First-principles data

Compound, Space group, System, Functional, Remark, Average volume per atom [Å³ per atom], lab value
AlB2-type CrB₂, -, at 16 GPa, AM05, doubtful, 7.0, CrB2 (P6/mmm) at ambient pressure: volume 7.82 Å³/atom (diffraction)
ordered Cd₀.₂₅Hg₀.₂₅Zn₀.₅Te, #8, -, PBE, -, 32.9, -
Sc2TiSiO7, Cm, -, rigid-ion Morse (force field), -, 12.5, -
Ni3ZnB, Pm-3m, -, PBE, -, 11.1, -
ordered Ga₁.₅Al₀.₅O₃, #155, "ordered, space group R32, 38% unlike pairs", GFN1-xTB (tight binding), -, 10.3, -
LuSi₂NbO₈, #119, (001) in-plane biaxial strain of +3%, LDA, -, 11.1, -
Zn₇S₆Se, #44, -, PBEsol, -, 19.7, -
InCu₇O₄, #10, at 2 GPa, PW91, -, 13.9, -
B1 MgS, -, -1.5% uniaxial deformation along [001], PBEsol, -, 17.2, unstrained MgS (Fm-3m): volume 17.61 Å³/atom (diffraction)
ordered In₀.₅Ga₀.₅As₀.₅Sb₀.₅, #160, -, PET-MAD-S 1.6 (machine-learned potential), -, 28.6, -
trigonal Se, P3221, at 6 GPa, RPBE+D3, -, 22.0, Se (P3121) at ambient pressure: volume 26.10 Å³/atom (diffraction)
ordered Al₀.₅Ga₀.₅P₀.₂₅Sb₀.₇₅, #38, -, PW91, -, 28.0, -
In₂O, #224, -, rSCAN, -, 21.3, -
HfWO₅, #107, at 20 GPa, PBE+SOC, -, 14.2, -
ordered In₀.₅Al₀.₅P₀.₇₅As₀.₂₅, #160, -, SevenNet-0 (machine-learned potential), -, 24.2, -
CuCo, P-3m1, -, PET-OMat-S (machine-learned potential), -, 11.3, -